Calculated properties

B3LYP gives InGaPAs in R3m a calculated bandgap of 1.07 eV.
PBEsol gives Y3GaO6 in Cmc21 (+1% uniaxial strain along [001]) a cell length a of 8.769 Å, a unit-cell edge length b of 11.00 Å, a lattice constant c of 5.433 Å, a mass per unit volume of 5.482 g cm⁻³, an average nearest-neighbour interatomic distance of 2.033 Å and a minimum distance from Ga to its nearest neighbors of 1.844 Å. As measured, Y3GaO6 (Cmc21) has a = 8.843, b = 11.098, c = 5.398 Å (powder, 295 K, X-ray diffraction, on the paper's own axes).
PBE0 predicts that InP has a calculated bandgap of 2.01 eV. In experiments on it, the band gap is 1.3 eV (sphalerite).
PBE gives Ca4AsBiO in I4mm a K0 of 47 GPa.
PBE predicts that Fe4Co in Fmmm (+1% uniaxial strain along [010]) has an electronic DOS in a window of about ±0.2 eV centered on the Fermi energy of 0.809 states/eV per atom, a spin polarization ratio near the Fermi energy of 1.01 %, a maximum site-projected spin moment of 2.509 Bohr magnetons, a strain energy of 0.733 meV per atom and a uniaxial stress σ (positive in tension) of 2.224 GPa.
PBE gives CsSrBr3 in Pnma an average volume per atom of 42.4 Å³/atom.
RPBE gives chalcopyrite BeGeP2 (+3% uniaxial strain along [001]) a strain energy of 6.206 meV per atom and a uniaxial stress σ (positive in tension) of 3.770 GPa.
GLLB-SC gives HfZrSi2O8 in Amm2 (at 6 GPa) a me* of 0.43 mₑ.
rev-vdW-DF2 predicts that ordered Sn0.5Ge0.5O in P4/nmm (-0.75% biaxial strain in the (001) plane) has a calculated min. direct gap of 2.008 eV.
PBE+D3(BJ) gives ordered HfS0.5Se1.5 in P3m1 an E_form of -1.43 eV/atom.
SevenNet-0 (machine-learned potential) gives Bi2RuFeO6 in R3 (-2% biaxial strain in the (11-20) plane) a strain energy of 3.064 meV per atom and an average of the two in-plane principal stresses (tension taken as positive) of -1.915 GPa.
rVV10 predicts that HfSnS3Se in P3m1 has a single-crystal elastic constant C33 of 38.16 GPa and a single-crystal elastic constant C44 of 7.90 GPa.
r²SCAN predicts that KTl2FeF6 in Fm-3m has a magnetic moment of 0.50 Bohr magnetons per atom.
PBEsol gives ordered Hg0.5Zn0.5O in P3m1 (on the lattice of CdZnO2) an average nearest-neighbour interatomic distance of 1.994 Å and a mean bond length between the Hg site and its 4 nearest neighbours of 2.211 Å.
r²SCAN predicts that GaBi in P63/mmc has an electronic DOS in a window of about ±0.2 eV centered on the Fermi energy of 0.579 states/eV per atom.
r²SCAN gives Cs2LiFe3F12 in C2/m a magnetic moment of 0.28 Bohr magnetons per atom.